Simulation summary

C5H10F6N2O4Se2 in P21/c / DFT-LDA / computed band gap: 4.26 eV
SiMnSe4 in C2/m, ε_biax = -0.5% in the (100) plane / HSE / computed band gap: 0.00 eV
La2C2N4ClF in Pm / M06 / computed band gap: 5.28 eV
nickel ditelluride in P6_3/mmc / HSE12s / computed band gap: 0.00 eV; vs experiment: NiTe2 (P-3m1): band gap 0 eV (a metal, no gap)